MS2 predicts that the NbP(11$\bar{2}$0) surface (P$\bar{6}$m2, #187) (film thickness 8.2 Å) has a density of states N(E) averaged over approximately E$_{F}$ ± 0.2 eV of 0.493 states/eV per atom.
PBEsol gives Li2GeSe2S (Cc) (remark: doubtful) a hole conductivity effective mass (directional harmonic mean) of 1.246 mₑ.
PBE gives NaLiCO$_{3}$ (C2/m, #12) a volume per atom of 11.3 Å3/atom. Experiment gives NaLiCO3 (P1) a volume of 10.78 Å³/atom (295 K, diffraction).
PBE gives ordered Si$_{0.5}$Sn$_{0.5}$ (P3m1, #156) an a-axis length of 4.254 Å and a c of 10.66 Å.